Calculated properties

[HSE06] CrNaO2 [#12], keeping the InCrO2 lattice: calculated bandgap energy = 1.3 eV
[LDA] Ca2C3 [Pnnm]: calculated bandgap energy = 1.6 eV
[HSE06] GeMn2Rh3 [#164], pressurized to 3 GPa: calculated bandgap energy = 0.0 eV
[HSE03] RuCo2NiAl4 [P4/mmm], -2.4% biaxial strain in the (100) plane: calculated bandgap energy = 0.0 eV
[r²SCAN] InNiY [#12]: calculated bandgap energy = 0.0 eV
[HSE06] O8Ti3V [#71], ε_biax = +1.5% in the (100) plane: calculated bandgap energy = 2.2 eV
[HSE06] Pb4Se5Sn [#166]: calculated bandgap energy = 0.5 eV
[PBEsol] Ge4Hf3Pt4 [#71]: calculated bandgap energy = 0.0 eV
[r2SCAN+D3(BJ)] Sr3Bi2Se6 [R-3m]: calculated bandgap energy = 1.0 eV
[HSE06] C14H18Br2At2N2 [#2], pressurized to 1.5 GPa: calculated bandgap energy = 3.4 eV
[HISS] COV2 [#194]: calculated bandgap energy = 0.0 eV
[HSE06+D3(BJ)] Hf3Se3Te5Zr [#156], pressurized to 4 GPa: calculated bandgap energy = 0.0 eV
[HSE06] Au2GeHgS4 [#121]: calculated bandgap energy = 0.3 eV
[PBEsol] PdTa5 [#12]: calculated bandgap energy = 0.0 eV
[HSE06] C5Ge7Si4 [#6]: calculated bandgap energy = 0.0 eV
[DD-RSH-CAM] ZrS3 [P21/m], +4.5% shear strain between [001] and [010]: calculated bandgap energy = 2.1 eV [observed: unstrained ZrS3 (P21/m): band gap 2.0 eV (roughly, at an unstated temperature)]